Task: estimate the vdW-DF-cx result for orthorhombic iron disilicide.
Answer: atomic volume 12.3 Å³/atom
Experimentally, it has a volume of 12.54 Å³/atom (diffraction).